DFT results

chalcopyrite AgAlS2 (I-42d), +1.2% biaxial strain in the (001) plane; PET-OMAD-S (machine-learned potential); cell volume per atom: 21 A^3/atom; vs observed: unstrained AgAlS2 (I-42d): volume 20.80 Å³/atom (diffraction)
C11b Cr2Al (I4/mmm), -1.6% biaxial strain in the (110) plane; HISS; theoretical bandgap energy: 0.0 eV